DFT results

Q: What does r2SCAN meta-GGA give for Mn16Ge3SbTe8 (space group Cmmm)?
A: The theoretical density is 5.25 g/cm^3, the ΔE vs. competing phases is 46 meV atom⁻¹, the cohesive energy per atom is 3.38 eV atom⁻¹ and the N(EF) is 0.32 per eV per atom.

Q: What does r2SCAN meta-GGA give for BaSrSn (space group #216)?
A: The volume per atom is 47 Å³/atom.

Task: estimate the Boltzmann transport at a constant relaxation time (r2SCAN's bands fitted to HSE06's, with spin-orbit coupling) result for La2BiO2 (space group #63) (temperature: 300, bands: hse06, doping: 20).
Answer: (S²σ)_max for hole doping (CRTA, τ = 10 fs, T = 300 K) 45.7 μW/(cm K²), (S²σ)_max for hole doping along the highest-PF axis (CRTA, τ = 10 fs, T = 300 K) 74.5 μW/(cm K²) and peak σS² along the most favourable axis relative to σS² along the least favourable axis at equal p-type doping (300 K) 1000

Q: What does r2SCAN meta-GGA give for NaMgF3 (space group Pnma)?
A: The shear modulus is 47 GPa and the Young's modulus is 117 GPa.
In experiments on NaMgF3 (Pnma), the shear modulus is 46.7 GPa (perovskite, 298 K, Voigt-Reuss-Hill average).

Task: estimate the r2SCAN meta-GGA result for LiPt2In2Sn (space group #194).
Answer: K0 110 GPa

Task: estimate the r2SCAN meta-GGA result for Mg2HgSe3(01-13) (space group #156).
Answer: γ_surf 0.5 J/m2

Q: What does r2SCAN meta-GGA give for HfMoC2 (space group #166)?
A: The formation energy from the elements is -0.5 eV atom⁻¹.

Q: What does r2SCAN meta-GGA give for PdP (space group P63/mmc)?
A: The shear modulus is 40 GPa and the Young's modulus is 110 GPa.

Q: What does r2SCAN meta-GGA give for rhombohedral KIO3?
A: The theoretical density is 3.98 g/cm^3 and the cohesive energy per atom is 3.11 eV atom⁻¹.
Experimentally, KIO3 (P1) has a density of 3930 kg/m³ (305 K).

Q: What does isotropic Eliashberg theory in r2SCAN give for Mo2Tc (space group #164)?
A: The superconducting Tc within the isotropic approximation to Eliashberg theory is 22.7 K.

Task: estimate the r2SCAN meta-GGA result for Cu2ZnSiSe4 (space group I-42m).
Answer: shear modulus 31 GPa and Young's modulus 82 GPa

Task: estimate the r2SCAN meta-GGA result for CaAl3(10-11) (space group #166).
Answer: E_vac − EF 3.1 eV

Q: What does r2SCAN+rVV10 give for CdZn3(CN2)4 (space group #21)?
A: The maximum acousto-optic figure of merit M2 for longitudinal waves is 3.80 10⁻¹⁵ s³/kg, the Brillouin figure (n⁷p²/ρv)_max is 228.9 10⁻⁹ m² s/kg, the pressure derivative of the average refractive index (dn/dP) is 5.85 10⁻³ per GPa and the maximum stress-optic coefficient is 92.5 per TPa.

Task: estimate the Meep, on r2SCAN with the gap of HSE06 result for NbPtGa (space group #216).
Answer: ER of the wire-grid polarizer (WGP) at 365 nm 32.8 dB and wire-grid polarizer transmittance at 365 nm 72 %

Q: What does r2SCAN meta-GGA give for ZnCo2O4 (space group #91)?
A: The theoretical density is 6.01 g/cm^3, the ΔE vs. competing phases is 159 meV atom⁻¹ and the cohesive energy per atom is 4.52 eV atom⁻¹.

Task: estimate the r2SCAN meta-GGA result for CaCl2-type PtO2.
Answer: shear modulus 99 GPa and Young's modulus 261 GPa

Q: What does r2SCAN's bands fitted to HSE06's (with spin-orbit coupling) give for InS (space group #58)?
A: The bandgap of the input band structure (HSE06 with SOC) is 2.20 eV.

Task: estimate the r2SCAN meta-GGA result for BOF (space group #62).
Answer: theoretical density 2.30 g/cm^3 and ΔE vs. competing phases 10 meV atom⁻¹

Task: estimate the r2SCAN meta-GGA result for ScTiB4 (space group #191) (spin-orbit: if heavy).
Answer: lowest principal resistivity ρ_min at 300 K (phonon scattering only) 9.34 μΩ·cm, ratio of the largest to the smallest principal resistivity 1.89, phonon-limited resistivity at 77 K from the Ziman formula (r2SCAN, including any spin-orbit correction) 0.27 μΩ·cm, r2SCAN phonon-limited temperature coefficient of resistivity α at 300 K with any correction for spin-orbit coupling 0.554 % per K, Drude momentum relaxation time of electrons at 300 K in r2SCAN, with any spin-orbit coupling correction included 23.5 fs and plasma frequency (r2SCAN, with any SOC correction) 4.33 eV

Task: estimate the r2SCAN meta-GGA result for Pd2PtS3 (space group #131).
Answer: magnetization M 0.0 μB per atom

Q: What does DFT-LDA give for the (331) surface of ErHg2Cd (space group Fm-3m)?
A: The E_vac − EF is 4.4 eV.

Q: What does r2SCAN meta-GGA give for CuSc3Zr4N8 (space group #166)?
A: The magnetization M is 0.0 μB per atom.

Task: estimate the r2SCAN meta-GGA result for chalcopyrite InGaSb2.
Answer: magnetization M 0.0 μB per atom

Task: estimate the r2SCAN meta-GGA result for Ba2C3 (space group #12).
Answer: magnetization M 0.0 μB per atom

Task: estimate the r2SCAN meta-GGA result for BeB6C (space group #12).
Answer: theoretical smallest direct band-gap energy Eg,dir 0.97 eV

Q: What does r2SCAN meta-GGA give for Nb2PdTe6 (space group #12)?
A: The volume per atom is 28 Å³/atom.

Q: What does r2SCAN+rVV10 give for BiInSe2 (space group #166)?
A: The volume per atom is 28 Å³/atom.

Q: What does r2SCAN meta-GGA give for Ni3Si (space group #194)?
A: The shear modulus is 79 GPa and the Young's modulus is 213 GPa.
Experiment gives Ni3Si (Pm-3m) a Young's modulus of 139.3 GPa.

Task: estimate the phonons alone in r2SCAN, at 300 K result for Fe5Co5Al6Si4 (space group I-4) (spin-orbit: if heavy).
Answer: resistivity due to electron-phonon scattering at 300 K 2.48 μΩ·cm and r2SCAN electron mean free path at 300 K, including any spin-orbit correction 118.7 nm

Task: estimate the r2SCAN meta-GGA result for KBiTi2O6 (space group I4mm).
Answer: shear modulus 32 GPa and Young's modulus 82 GPa
In the lab, KBiTi2O6 (alloy, P4mm) shows a Young's modulus of 120 GPa (dynamic mechanical analysis).

Q: What does G0W0@r2SCAN, with spin-orbit coupling where it matters, averaged at 300 K, over all directions give for GeO2 (space group #60) (start: r²SCAN, carriers: holes)?
A: The G₀W₀ mean hole effective mass mh* is 2.37 mₑ.

Q: What does r2SCAN+rVV10 give for Ca2CdBi2 (space group #6)?
A: The theoretical density is 6.61 g/cm^3, the ΔE vs. competing phases is 16 meV atom⁻¹ and the cohesive energy per atom is 2.96 eV atom⁻¹.